Computed values

rhombohedral RbGeI3 in R3m was studied in HSE06, where its theoretical minimum vertical gap between the valence and conduction bands equals 1.00 eV. Within r2SCAN, In3AlSe5S in Pm is found to have a theoretical minimum vertical gap between the valence and conduction bands of 0.99 eV. YCuS2 in P3m1 was studied in HSE06, where its theoretical minimum vertical gap between the valence and conduction bands equals 3.04 eV. Within HSE06, ilmenite TiSnO3 is found to have a theoretical minimum vertical gap between the valence and conduction bands of 2.48 eV. Rb3TaO4 in C2 was studied in r2SCAN, where its theoretical minimum vertical gap between the valence and conduction bands equals 3.82 eV. Be4P2Se in I-4m2 was studied in r2SCANh, where its theoretical minimum vertical gap between the valence and conduction bands equals 2.31 eV and its ρ_calc equals 2.95 g/cm^3. Ba2SrWO6 in P2_1/c was studied in HSE06, where its theoretical minimum vertical gap between the valence and conduction bands equals 4.48 eV. Within r2SCAN+rVV10, zincblende magnesium sulphide is found to have a theoretical minimum vertical gap between the valence and conduction bands of 4.11 eV. kotoite-type magnesium orthoborate was studied in HSE06, where its theoretical minimum vertical gap between the valence and conduction bands equals 7.62 eV. yttrium(III) chloride in C2/m was studied in r2SCAN+rVV10, where its theoretical minimum vertical gap between the valence and conduction bands equals 5.12 eV. yttrium niobate in P2/c was studied in HSE06, where its theoretical minimum vertical gap between the valence and conduction bands equals 5.43 eV, its ρ_calc equals 5.60 g/cm^3 and its ΔE vs. competing phases equals -95 meV per atom. When YNbO4 (C2/c) is measured, the band gap is 4.1 eV (powder, absorption edge and luminescence excitation). When YNbO4 (β-fergusonite, C2/c) is measured, the density is 5.57 g/cm³ (calculated from cell). Within HSE06, CsZnSb2 in P2_1/c is found to have a theoretical minimum vertical gap between the valence and conduction bands of 1.02 eV.